Computed values

LaOs2Si2 (I4/mmm) | DFT-PBEsol | ρ(300 K) 17.4 μΩ-cm
Li3Pd (Fm-3m) | DFT-r2SCAN | ρ(300 K) 10.8 μΩ-cm
Co2P (Fm-3m) | DFT-PBEsol | ρ(300 K) 4.8 μΩ-cm
Zr2Nb5Zn (P4/mmm) | DFT-PBEsol | ρ(300 K) 39.8 μΩ-cm
CsZn2Sb2 (I4/mmm) | DFT-PBEsol | ρ(300 K) 41.2 μΩ-cm
CaNiN (P4_2/mmc) | DFT-r2SCAN | ρ(300 K) 4.3 μΩ-cm
Li2CuH (R-3m) | DFT-r2SCAN | ρ(300 K) 11.4 μΩ-cm
KGa2Al2 (I4/mmm) | DFT-PBEsol | ρ(300 K) 13.6 μΩ-cm
CaNiCu3Al (Amm2) | DFT-r2SCAN | ρ(300 K) 11.4 μΩ-cm
SrAlSi (P-6m2) | DFT-PBEsol | ρ(300 K) 46.5 μΩ-cm
Li2CdAl (F-43m) | DFT-PBEsol | ρ(300 K) 6.6 μΩ-cm
Li2AgSn2 (I4_1/amd) | DFT-PBEsol | ρ(300 K) 16.6 μΩ-cm
LiMoN2 (R3m) | DFT-PBEsol | ρ(300 K) 124.8 μΩ-cm
ScTaOs2 (Fm-3m) | DFT-r2SCAN | ρ(300 K) 5.4 μΩ-cm
La2AlSi (Amm2) | DFT-PBEsol | ρ(300 K) 74.3 μΩ-cm
LiLu2Al (Fm-3m) | DFT-r2SCAN | ρ(300 K) 39.0 μΩ-cm
ZrZnGa2 (P4/mmm) | DFT-PBEsol | ρ(300 K) 7.4 μΩ-cm
Li2PdSb (F-43m) | DFT-r2SCAN | ρ(300 K) 14.2 μΩ-cm
MgIr4Al3 (P4/mmm) | DFT-r2SCAN | ρ(300 K) 1.6 μΩ-cm
MgRh3Al2 (P-3m1) | DFT-r2SCAN | ρ(300 K) 2.9 μΩ-cm
YbNiZnSi2 (I-4m2) | DFT-r2SCAN | ρ(300 K) 10.7 μΩ-cm
B1 ScAs | DFT-PBEsol | ρ(300 K) 14.2 μΩ-cm [measured: resistivity 219 μΩ cm (powder, 300 K, four-lead)]
LaPtCd2 (Cmcm) | DFT-PBEsol | ρ(300 K) 28.3 μΩ-cm
ThS (P63/mmc) | DFT-r2SCAN | ρ(300 K) 25.8 μΩ-cm [measured: ThS (cubic, Fm-3m): resistivity 20 μΩ cm (293 K)]